Simulation summary

tetragonal Sc₃Pd₂Mg (space group P4/mmm, No. 123), at the lattice parameters of Sc₃Pd₂Zn
functional: r²SCAN
mean distance to the nearest neighbour: 2.827 Å
mean distance from the Mg site to its 14 nearest neighbours: 3.128 Å

rhombohedral La₂Rh₃Ni (space group R-3m, No. 166)
functional: mBEEF
formation energy: -0.70 eV/atom

hexagonal CsKPdGe₂ (space group P-6m2, No. 187)
functional: TM
calculated band gap: 0.31 eV

orthorhombic CrTe₂ (chromium ditelluride) (space group Cmcm, No. 63)
functional: rVV10
magnetic moment: 0.00 μB/atom
experimental value: CrTe2 (P-3m1): saturation moment per atom = 0.7 μB (magnetisation)